We ran r2SCAN on a (110) slab of SnHfO₄ (I4₁md) (film 9.6 angstroms in thickness) and found that its mean nearest-neighbour distance is 2.008 Å, its vertical distance between the film's topmost and bottommost nuclei is 9.220 Å and its shortest interatomic distance is 1.962 Å. When a (101̄0) slab of Sc₂LuN₃ (P3̄m1) (film 11.2 angstroms in thickness) is calculated with PBEsol, the surface energy is 3.40 J/m2. We ran PBEsol on Ti₅NiBPbSi (Pm) and found that its mean Si–neighbor distance (9 nearest neighbors) is 2.583 Å and its mean Pb–neighbor distance (9 nearest neighbors) is 2.801 Å. When the neutral point defect Siᵢ in Si₄C₃Ge (P4̄3m) (supercell size: 64 atoms) is calculated with AM05, the electronic DOS in a window of about ±0.4 eV centered on the Fermi energy is 0.089 states/eV per atom. When a (010) slab of W₂NbTaSi₈ (Cmm2) (film 8.0 angstroms in thickness) is calculated with PBEsol, the electronic DOS in a window of about ±0.2 eV centered on the Fermi energy is 0.508 states/eV per atom. We ran HSE06+D3(BJ) on a (110) slab of zinc-blende mercury selenide (F4̄3m) (film 11.1 angstroms in thickness) and found that its conduction band minimum below the vacuum level is 4.87 eV. We ran PBEsol on the point defect S_N (site 4 of 8) in SnGeSi₄N₈ (Pm) (dopant: S, 12.5%) and found that its average distance from the dopant site to its 3 nearest neighbors is 2.426 Å and its volume change per atom is 13.96 %. When SrBaK₅Sb₃ (I4̄m2) is calculated with r2SCAN, the hole effective mass (harmonic mean over directions) is 0.719 m₀ and the frequency of the highest optical mode at Γ in the computed cell is 133.4 1/cm. When the point defect In_Si in 3C-silicon carbide (F4̄3m) (sublattice concentration 1/16) is calculated with HSE06+D3(BJ) (remark: doubtful), the net spin magnetic moment per cell is 1 μ_B. When a (010) slab of VTiO₄ (Cmmm) (film 6.6 angstroms in thickness) is calculated with PBE, the surface energy is 0.17 J/m2. We ran PBE on the (110) surface of Mo (Im-3m) (4.5 Å film) and found that its work function φ is 4.36 eV. Experiment gives the (110) surface of Mo (Im-3m) a work function of 4.95 eV ((110) face). We ran PBE on a slab cut parallel to the (100) plane of indium bismuthide (InBi) (≈7 Å thick, Bi → Sb substitution at the outermost Bi sites) and found that its calculated E_g is 0.00 eV.